Computed values

compound	space group	system	theory	remark	net magnetic moment μ [μB/atom]	experiment
tetragonal VCo$_{3}$	#139	-	LDA	-	0.28	-
monoclinic HfTiNbVN$_{4}$	#10	with the lattice vectors of HfTiTaNbN$_{4}$	r2SCAN	doubtful	0.13	-
CrSBr	Pmmn	spins ferromagnetic	rev-vdW-DF2	-	1.00	CrSBr (orthorhombic layered van der Waals, Pmmn): saturation moment per atom = 0.9167 μB (single crystal, in a saturating field, magnetization)
hexagonal MoReS$_{2}$Se$_{2}$	#187	-	r2SCAN	-	0.12	-